First-principles data

ZrMoSi2C4 (space group P3m1)
functional: PBEsol
ΔEf: 0.11 eV atom⁻¹

rhombohedral La2MnNiO6 (space group R-3)
functional: PBEsol
magnetic moment per atom: 0.50 μB/atom
expt.: La2MnNiO6 (P21/c): saturation moment per atom = 0.42 μB (polycrystal, magnetization at 5 K)

beta-Mn-type Mo3Al2C, (110) biaxial strain, ε = +3%
functional: TM
density of states within about 0.4 eV of the Fermi energy: 0.642 states/eV per atom

Fe2PtAl3 (space group P4/mmm)
functional: SOGGA
volume: 12.2 Å^3/atom

InTlF6 (space group R-3)
functional: mBEEF
volume: 15.7 Å^3/atom

Te2O2SeS (space group Pm), (001) biaxial strain, ε = -2%
functional: r2SCAN+D3(BJ)
absorption edge at α = 10 μm⁻¹: 2.525 eV
reflectance at 589 nm: 33.34 %
real part of the complex refractive index at 589 nm: 3.732
extinction coefficient k at 589 nm: 0.048
real part of the complex refractive index at 193 nm: 1.232
extinction coefficient k at 193 nm: 1.838

C3H5NTe2 (space group P-1)
functional: r2SCAN+D3(BJ)
lowest q = 0 optical phonon frequency ν_opt (minus sign if imaginary): 28.57 cm^-1

Ba2SrFe3O9 (space group P-3m1), shear strain of +1.5% between the [11-20] and [1-100] directions
functional: HISS
calculated energy gap: 0.00 eV

AgCuCdSiTe4 (space group I-4), (001) biaxial strain, ε = -0.8%
functional: PBEsol
calculated lowest direct bandgap: 0.267 eV

Zr4GeSSe9 (space group Cm)
functional: HSE06+D3(BJ)
calculated lowest direct bandgap: 0.818 eV

TiPt2Al4 (space group R-3m)
functional: TM
remark: doubtful: it includes the strain energy of another functional's geometry
ΔEf: -0.78 eV atom⁻¹

CrFe2Ru (space group I4/mmm)
functional: r2SCAN
remark: doubtful
magnetic moment per atom: 0.69 μB/atom

ordered Ba3ZnGa0.5In1.5 (space group Immm)
functional: HSE06
volume: 37.2 Å^3/atom

WPd8 (space group I4/mmm), shear strain of +3.6% between the [100] and [001] directions
functional: r2SCAN
density of states within about 0.2 eV of the Fermi energy: 0.697 states/eV per atom
strain-induced change in total energy: 6.135 meV per atom
shear stress τ: 3.653 GPa

Co5Te8 (space group C2/m)
functional: PBEsol
remark: doubtful
ΔEf: -0.16 eV atom⁻¹

Hf4BC3 (space group Pm-3m)
functional: PBEsol
ΔEf: -0.87 eV atom⁻¹

Co6Al (space group R-3)
functional: PBEsol
magnetic moment per atom: 1.30 μB/atom

ordered Hg0.4Mg0.6S0.2Se0.8 (space group R3m)
functional: HSE06
volume: 26.8 Å^3/atom

Ca4SbBr5 (space group C2/m), +1.5% axial strain in the [010] direction
functional: PBEsol+D3(BJ)
hole conductivity effective mass (directional harmonic mean): 0.576 m_0

Ni5LiP (space group P4/mmm), +3% axial strain in the [110] direction
functional: r2SCAN+rVV10
density of states within about 0.2 eV of the Fermi energy: 0.842 states/eV per atom
DOS spin polarization near EF: -57.97 %
largest local magnetic moment (spin contribution): 0.501 μB
strain-induced change in total energy: 5.506 meV per atom
stress along the uniaxial loading direction (positive for tension): 5.135 GPa

V3PtB4 (space group Pmmm), (001) biaxial strain, ε = -3%
functional: SOGGA
density of states within about 0.2 eV of the Fermi energy: 0.777 states/eV per atom

Mg2Ta2Sc (space group I4/mmm)
functional: HSE06
calculated energy gap: 0.00 eV

CoCuAl5 (space group R3m)
functional: r2SCAN
magnetic moment per atom: 0.13 μB/atom

UB2C (space group R-3m)
functional: r2SCAN
density of states within about 0.4 eV of the Fermi energy: 0.563 states/eV per atom
DOS spin polarization near EF: 56.04 %
largest local magnetic moment (spin contribution): 1.804 μB